First-principles data

GGA-PBEsol predicts that InGa4AlP6 [R3] (biaxially strained by -2% in the (0001) plane) has a calculated minimum direct energy gap of 1.478 eV.
r²SCAN gives Sr2IrVO6 [I4/m] a calculated minimum direct energy gap of 0.446 eV.
vdW-DF predicts that In2Ga2SSe3 [P3m1] (-2% biaxial strain in the (0001) plane) has a calculated minimum direct energy gap of 1.031 eV.
PBE0@PBE predicts that Bi2TaNbO8 [Pm] (-1.5% uniaxial strain along [100]) has a calculated minimum direct energy gap of 4.692 eV.
PBEsol0 gives cubic SrTiO3 [Pm-3m] (at 6 GPa) a calculated minimum direct energy gap of 4.365 eV. When SrTiO3 (cubic perovskite, Pm-3m) at ambient pressure is measured, the smallest direct gap is 3.75 eV.
LDA gives MgZnTe2 [P3m1] (+2.4% equibiaxial strain in (0001), other strain components zero) a calculated minimum direct energy gap of 1.302 eV.
GGA-PBE gives SiGe [Pm] (-3% uniaxial strain along [001]) (remark: doubtful: the gap is so narrow that the bands may be crossed or inverted) a calculated minimum direct energy gap of 0.226 eV.
r²SCAN gives Ba3Ti2SnO9 [Cmmm] (+2.25% shear strain between [010] and [100]) a calculated minimum direct energy gap of 2.757 eV.
HSE06@PBE gives MgI2 [R-3m] (-2.4% equibiaxial strain in (0001), other strain components zero) a calculated minimum direct energy gap of 4.582 eV.
PBEsol0 gives In4SbAs3 [P3m1] a calculated minimum direct energy gap of 0.728 eV.
PBE+D3(BJ) gives Mg2PBr [R3m] a calculated minimum direct energy gap of 0.457 eV.
PBE0@PBE predicts that Cd2MgZnS2Se2 [Fmm2] (under uniaxial strain of -2.4% in the [010] direction) has a calculated minimum direct energy gap of 2.887 eV.
HSE06@PBE predicts that 2H-WS2 has a calculated minimum direct energy gap of 2.326 eV. Measurements on WS2 (P63/mmc) find a smallest direct gap of 1.97 eV (spectroscopic ellipsometry).
GGA-PBEsol predicts that Cu4ICl3 [P-43m] (biaxially strained by -2% in the (111) plane) has a calculated minimum direct energy gap of 0.597 eV.
PW91 gives ScPb2TaO6 [Pmm2] a calculated minimum direct energy gap of 2.621 eV.
HSE06@PBE predicts that YLuAl2O6 [P-3m1] (biaxially strained by +0.8% in the (0001) plane) has a calculated minimum direct energy gap of 5.628 eV.